First-principles data

When CsRbF$_{2}$ in P4/mmm, tetragonal is calculated with PET-OMAD-S (machine-learned potential), the cell volume per atom is 24.4 Å^3/atom. When NbWCN in P3m1, trigonal is calculated with PBEsol, the cell volume per atom is 10.5 Å^3/atom. When CaPt$_{5}$ in P6/mmm, hexagonal is calculated with MACE-MPA-0 (machine-learned potential), the cell volume per atom is 18.6 Å^3/atom. When InZnSb in P4/nmm, tetragonal is calculated with PBEsol, the cell volume per atom is 24.0 Å^3/atom. When TiCd in P4/nmm, tetragonal is calculated with PET-OMAD-S (machine-learned potential), the cell volume per atom is 18.2 Å^3/atom. When TiCd (P4/nmm) is measured, the volume is 18.88 Å³/atom (diffraction). When L12 ScAl$_{3}$ (2.5 GPa) is calculated with PBE+D2, the cell volume per atom is 16.7 Å^3/atom. When wurtzite BP in P63mc is calculated with GFN1-xTB (tight binding), the cell volume per atom is 12.0 Å^3/atom. Experimentally, BP (F-43m) has a volume of 11.68 Å³/atom (diffraction). When Ta2MoN3 in P-6m2 is calculated with PET-MAD-S 1.6 (machine-learned potential), the cell volume per atom is 10.5 Å^3/atom.